crystal  space group  system  measured  method  remark  result
Hf2WNbO8  Immm  -  -  DFT-PBEsol  -  average DOS within approximately ±0.4 eV of the Fermi level 0.517 states/eV per atom
divanadium pentoxide (V2O5)  Cmmm  with the lattice vectors of Ta2O5  -  AM05  -  average DOS within approximately ±0.2 eV of the Fermi level 0.339 states/eV per atom
ordered AlP0.75Sb0.25  Cm  +3.6% [010]/[001] shear strain  -  DFT-PBEsol  -  hole effective mass (harmonic mean over directions) 0.281 m_e; total energy per atom referenced to zero strain 3.950 meV per atom; shear stress component 1.568 GPa
PdNiZn2  Pmmm  +3.6% shear strain between [100] and [001]  -  DFT-PBE  without LO-TO splitting  top zone-centre optical mode 222 cm-1
AlNiCo  I4mm  uniaxial strain ε = +3% along [110]  -  SevenNet-l3i5 (machine-learned potential)  doubtful: it relaxed to a cell whose proportions differ from the given one's by over 8%  volume per atom 11.6 Å^3/atom
dirubidium molybdate (Rb2MoO4)  Fd-3m  -  Rb2MoO4 (C2/m): volume 20.24 Å³/atom (diffraction)  PET-OMAD-S (machine-learned potential)  -  volume per atom 19.3 Å^3/atom
anhydrous lithium hydroxide (LiOH)  P4/nmm  -  formation enthalpy -484.93 kJ/mol (298.15 K)  PBE+D3  -  E_form -1.59 eV atom⁻¹
CdSnSeTe  R3m  -  -  rVV10  -  lowest ω_opt(Γ) (< 0 if imaginary) 46.07 cm-1